DFT results

Formula  Symmetry  Case  Method  Calculated smallest valence-to-conduction band gap at the same k-point [eV]  lab value
Cd2HgS2Se  P3m1  +1.6% biaxial strain in the (0001) plane, other dimensions held  HSE06@PBE  0.903  -
ZrTiO4  Pmn21  +4.5% shear strain between [100] and [010]  HSE06+D3(BJ)  5.050  unstrained ZrTiO4 (alloy, Pbcn): band gap = 3.65 eV (diffuse reflectance at room temperature)
orthorhombic Ge1 Mg1 O2  Amm2, orthorhombic  -  DFT (PBEsol)  1.382  -
GaAlN2  Cm  -  optB88-vdW  3.057  -
cubic O6 Pb1 Sr1 Ti2  Fm3̄m, cubic  +1.5% uniaxial deformation along [111]  DFT (PBE)  1.840  -
monoclinic Ge7 Si5  Cm, monoclinic  -  DFT-LDA  0.252  -
tetragonal Ca1 Li1 Sb1  P4/nmm, tetragonal  biaxially strained by +2% in the (001) plane  GW (G0W0@PBE)  1.784  -
alpha-LiBO₂  -  -1.5% uniaxial deformation along [001]  HSE06@PBE  7.577  unstrained LiBO2 (P21/c): optical gap = 7.56 eV (vacuum-UV transmission cutoff)
orthorhombic Cd1 Mg1 Te4 Zn2  Pmm2, orthorhombic  +4.5% uniaxial deformation along [010]  HSE06@PBE  1.694  -
monoclinic Mo1 S2 Se2 W1  Pm, monoclinic  +1.5% uniaxial deformation along [100]  PBE0  2.718  Mo1 S2 Se2 W1 (alloy, P63/mmc): optical gap = 1.74 eV (nanostructure, UV-Vis absorbance)
Ge1 Sb2 Se1 Te3  -  nanosheet  LDA (VWN)  0.725  -
monoclinic Al1 Ga1 Sb2  Cm, monoclinic  [100] axis strained by +3.6%, remaining dimensions unchanged  SCAN  0.481  -
cubic As4 Ga3 In1  P4̄3m, cubic  biaxially strained by +2.4% in the (001) plane  r2SCAN meta-GGA  0.258  In0.25Ga0.75As (alloy, F-43m): band gap = 1.18 eV (film, strained on GaAs, optical measurement)
tetragonal Hf3 S8 Ti1  I4̄2m, tetragonal  at p = 6 GPa  DFT (PBEsol)  0.559  -
GeZrO3  Pm-3m  -  HSE06 hybrid DFT  2.833  -
orthorhombic Hf2 O8 Si1 Zr1  C222, orthorhombic  cell parameters taken from Hf₂ZrTiO₈  HSE03  5.263  -